DFT-r2SCAN run on AlH3 (R-3c) finished: average volume per atom = 8.3 Å^3/atom; vs measured: AlH3 (Pnnm): volume 9.52 Å³/atom (293 K, diffraction)
r2SCAN+rVV10 run on Ba2Sb (I4/mmm), (110) surface, another cut finished: surface energy γ = 0.59 J m-2
DFT-r2SCAN run on gahnite (ZnAl₂O₄) finished: volumetric mass density = 4.62 g/cm3, cohesive energy Ec = 5.76 eV atom⁻¹; vs measured: density 4.6083 g/cm³ (gahnite, X-ray density)
HSE06+D3 run on Be₂AsI (I4̄2d, tetragonal) finished: calculated Eg = 2.40 eV